| Crystal | Symmetry | Case | experiment | Functional | Volume per atom [Å3/atom] |
|---|---|---|---|---|---|
| BeHgGe2As4 | I-42m | - | - | PBEsol | 22.1 |
| triclinic Sn3As2SeS5 | P1, No. 1 | +1% (010) biaxial strain | - | PET-OMAD-S (machine-learned potential) | 25.1 |
| tetragonal CuSc2AsS2 | I-4m2, No. 119 | - | - | N12 | 22.4 |
| trigonal BaBi2O6 | P-31m, No. 162 | - | - | r2SCAN | 17.5 |
| orthorhombic PtPdCo2Ni2 | Imm2, No. 44 | - | - | PBEsol | 12.0 |
| tetragonal Nb3TiMo4 | P4/mmm, No. 123 | - | - | PBEsol | 16.1 |
| orthorhombic ordered SnS0.25Se0.5Te0.25 | Pmm2, No. 25 | - | - | rev-vdW-DF2 | 29.4 |
| Ruddlesden-Popper Ba2ZrO4 | I4/mmm | - | volume = 17.16 Å³/atom (diffraction) | rigid-ion Morse (force field) | 17.0 |